Calculated properties

| formula | symmetry | case | theory | V/N [Å³/atom] | experiment |
|---|---|---|---|---|---|
| ordered Sc0.6Ga0.4N | I-4m2, no. 119 | - | DFT-r2SCAN | 13 | - |
| C2H6Zn | P21/c | at 3 GPa | PET-OMat-S+D3(BJ) (machine-learned potential) | 8 | C2H6Zn (P21/c) at ambient pressure: volume 10.61 Å³/atom (150 K, diffraction) |
| ordered Sc0.75In0.25N | C2/c, no. 15 | -1.5% biaxial strain in the (001) plane | MACE-MPA-0 (machine-learned potential) | 11 | - |
| AlPt7 | Fm-3m, no. 225 | - | SG4 | 15 | - |
| TcTlCsFCl5 | P4mm, no. 99 | - | r²SCAN+SOC | 27 | - |
| ZnSnGePAs | P1 | - | DFT-PBEsol | 21 | - |
| ZnIr3V2 | P4/mmm, no. 123 | at 4.5 GPa | vdW-DF2 | 15 | - |
| CuTiHf | Cmmm, no. 65 | - | DFT-r2SCAN | 17 | - |
| Al2Au2Cd2Sr | R-3m, no. 166 | - | DFT-HSE06 | 23 | - |
| Ir8Zr | I4/mmm, no. 139 | - | GFN1-xTB (tight binding) | 17 | - |
| BaHTeI | P63mc | - | SevenNet-0 (machine-learned potential) | 39 | - |
| V2CuSe4 | C2/m, no. 12 | - | PET-OMat-S (machine-learned potential) | 18 | - |